orthorhombic Ni4B3: calculated and measured properties

### Formation energy
| source | value | notes |
|---|---|---|
| r2SCAN+D4 | -0.309 eV/atom | calculated |
| GGA-PBE | -0.283 eV/atom | calculated |
| vdW-DF-cx | -0.316 eV/atom | calculated |
| r²SCAN | -0.283 eV/atom | calculated |
| PET-OMat (a learned potential that was trained on PBE), at its own relaxed structure and not DFT's | -0.271 eV/atom | calculated |
| DFT-LDA | -0.353 eV/atom | calculated |
| PBE0 | -0.248 eV/atom | calculated |
| GGA-PBEsol | -0.344 eV/atom | calculated |
| r2SCAN+rVV10 | -0.292 eV/atom | calculated |
| HSEsol | -0.31 eV/atom | calculated |
| HSE | -0.245 eV/atom | calculated |
| HSE06+D3 | -0.301 eV/atom | calculated |
| revPBE | -0.271 eV/atom | calculated |
| r2SCANh | -0.278 eV/atom | calculated |
| lab | -179.1 kJ/mol, or -0.2652 eV/atom | formation enthalpy, orthorhombic, 298 K |

### Density
| source | value | notes |
|---|---|---|
| r²SCAN | 7.72 g/cm³ | calculated |
| GGA-PBEsol | 7.77 g/cm³ | calculated |
| lab | 7.55 g/cm³ | o-Ni4B3, orthorhombic |

### Volume
| source | value | notes |
|---|---|---|
| PET-OMAD-S (machine-learned potential) | 8.153 Å³/atom | calculated |
| GGA-PBE | 8.43 Å³/atom | calculated |
| revPBE+D3 | 8.08 Å³/atom | calculated |
| HSE06+D3 | 7.88 Å³/atom | calculated |
| PBE0 | 8.13 Å³/atom | calculated |
| DFT-LDA | 7.93 Å³/atom | calculated |
| revPBE | 8.56 Å³/atom | calculated |
| GGA-PBEsol | 8.158 Å³/atom | calculated |
| HSE | 8.15 Å³/atom | calculated |
| PET-OMATPES (a learned potential that was trained on r2SCAN), at its own relaxed structure and not DFT's | 8.19 Å³/atom | calculated |
| vdW-DF-cx | 8.27 Å³/atom | calculated |
| HSEsol | 7.97 Å³/atom | calculated |
| r²SCAN | 8.21 Å³/atom | calculated |
| r2SCANh | 8.12 Å³/atom | calculated |
| lab | 8.36 Å³/atom | diffraction |